- V5Ta4 (P-3m1): HSE06 (remark: doubtful: it relaxed to a cell whose proportions differ from the given one's by over 8%) elastic stiffness c33 301.3 GPa, elastic stiffness c44 32.67 GPa, isotropic Poisson ratio (VRH) 0.396, v_L (polycrystal) 4.700 km s⁻¹, v_t (polycrystal) 1.951 km s⁻¹, Debye temperature from elastic wave velocities 264.1 K
- BaCoO2 (Cmme), +1.5% biaxial strain in the (010) plane, other dimensions held: PBEsol (remark: doubtful) strain energy per atom 4.384 meV atom⁻¹
- Ni2RhIr5Zr8 (Cm): PET-OMat-S (machine-learned potential) volume 18 Å³ per atom
- AgScSe2 (C2/m): optB86b-vdW reciprocal of the direction-averaged inverse hole effective mass 0.291 m_0
- Ge3Si4C3 (R3m): r²SCAN N(E) within ~0.2 eV of E_F 0.182 states/eV per atom
- bcc Sb, 1 GPa: HSE06 volume 26 Å³ per atom [measured: Sb (R-3m) at ambient pressure: volume = 29.96 Å³/atom (4 K, diffraction)]
- LiNiMg2 (Fm-3m): PBEsol theoretical band gap 0.0 eV
- MgPb3S2SeTe (I4mm): TPSS median photon energy of the optical transitions 2.954 eV
- ordered CdS0.125Se0.875 (P3m1): SevenNet-0 (machine-learned potential) formation energy per atom -0.6 eV per atom
- orpiment (As2S3), [001] axis strained uniaxially by -3.6%: MACE-MPA-0+D3(BJ) (machine-learned potential) (remark: doubtful: it relaxed to a cell whose proportions differ from the given one's by over 8%) strain energy per atom 7.794 meV atom⁻¹, uniaxial stress (tension positive) -2.957 GPa
- Ni2Ag2W (C2/m), -2% (001) biaxial strain: mBEEF theoretical band gap 0.0 eV
- C10H6Se2 (P-1), +2% (001) biaxial strain, out-of-plane dimension fixed: HSE06+D3 theoretical band gap 3.2 eV